Q: What does HSEsol give for a neutral V vacancy in Nb7V [I4/mmm] (32-atom cell)?
A: The density of states within about 0.4 eV of the Fermi energy is 1.167 states/eV per atom.

Q: What does r²SCAN give for a neutral Cu vacancy (next to 4 Ag and 7 Cu) in Ag2Cu7 [C2/m] (27-atom cell)?
A: The density of states within about 0.4 eV of the Fermi energy is 0.289 states/eV per atom.

Q: What does sX-LDA give for the (001) face of MoRb₂O₂S₂ [C2/c, monoclinic] (12.7 Å thick)?
A: The calculated minimum direct band gap is 2.963 eV.

Task: estimate the r²SCAN result for the neutral P vacancy in Zn₂AcPN₄ [I4̄2m, tetragonal] (cell size N_atoms = 32).
Answer: mean outward relaxation of the nearest neighbours around the defect 0.328 Å and largest displacement magnitude among host-lattice atoms 0.348 Å

Q: What does MACE-MPA-0 (machine-learned potential) give for Pt₃Pd₂Fe₄ [Fmm2, orthorhombic]?
A: The formation energy is -0.13 eV per atom.

Task: estimate the LDA result for the (010) face of Pb₃SeTe₂ [C2/c, monoclinic] (6.7 Å thick).
Answer: WF 4.62 eV

Task: estimate the HSE06 result for Sb substituting for Nb in ilmenite-type LiNbO3 [R-3] (1 in 8).
Answer: calculated largest gap near E_F 5.267 eV and calculated E_gap (HOMO-LUMO) 5.267 eV
As measured, undoped LiNbO3 (R3c) has an optical gap of 3.85 eV (optical absorption).

Q: What does SevenNet-l3i5+D3(BJ) (machine-learned potential) give for a substitutional Rh impurity at the Fe site in ε-iron monosilicide (1 out of 32)?
A: The energy of substitution is -0.14 eV.